Simulation summary

r2SCAN meta-GGA predicts that Sr4Ag3Zn (#25) has a formation enthalpy of -0.27 eV per atom.

derived from AMSET without the carriers' screening of phonons (r2SCAN's bands fitted to HSE06's, with spin-orbit coupling), and from the phonons' Boltzmann equation (r2SCAN+rVV10) predicts that Bi3ScS6 (#11) (temperature: 900, bands: hse06, carriers: holes, doping: 19) has a figure of merit zT at 900 K and optimal hole doping, with κl scaled from its 300 K value of 0.555.

HSE06 hybrid DFT predicts that scheelite-type calcium molybdenum oxide (#88) has a lattice contribution to the a-axis thermal conductivity at room temperature (HSE06 + BTE) of 3.00 W/m-K, a lattice contribution to the thermal conductivity along b at room temperature (Boltzmann transport, HSE06 hybrid functional) of 3.00 W/m-K, a lattice part of the thermal conductivity parallel to c at room temperature (Boltzmann transport theory, HSE06 hybrid DFT) of 2.67 W/m-K, a HSE06 BTE mean free path Λ50 at 50% thermal conductivity accumulation at room temperature of 9.2 nm, a mean phonon thermal conductivity κph at room temperature for isotopically pure material (Boltzmann transport, HSE06) of 2.93 W/m-K and a Γ_4ph/Γ_total of heat-carrying modes (300 K, BTE, HSE06) of 7.8 %. Experiment gives it a thermal conductivity of 3.95 W/(m K) (in the basal plane, 295 K, quoted from Flournoy and Brixner 1965) and a thermal conductivity of 3.82 W/(m K) (along c, 295 K, quoted from Flournoy and Brixner 1965).

r2SCAN meta-GGA predicts that the (02-1) surface plane of Pd4Cu5Sb (#2) has an E_surf of 1.27 J/m2.

G0W0 from r2SCAN predicts that Y2Ir2Sn (#15) has a G0W0 electron lifetime at 2 eV of 5.5 fs, an inelastic mean free path (IMFP) of 2 eV electrons from G₀W₀ of 2.0 nm, an inelastic mean free path (IMFP) of 5 eV electrons from G₀W₀ of 0.4 nm, a quasihole lifetime at 2 eV from one-shot GW of 5.8 fs and a G0W0 hole inelastic mean free path at 2 eV of 1.3 nm.

r2SCAN+rVV10 gives anti-La2O3-type Mg3Sb2 a shear modulus G of 21 GPa and a Young's modulus E of 54 GPa. In the lab, it shows a shear modulus of 15.7 GPa (resonant ultrasound spectroscopy) and a Young's modulus of 41 GPa (approximate value).

HSE06 hybrid DFT gives Si2ON2 (Cmc21) a formation enthalpy of -1.74 eV per atom. In experiments on Si2ON2 (Cmc21), the formation enthalpy is -887.5 kJ/mol, or -1.84 eV/atom (sinoite, 298.15 K).

r2SCAN meta-GGA predicts that the (11-3) surface plane of CaNdMgTaO6 (#7) has an E_surf of 1.47 J/m2.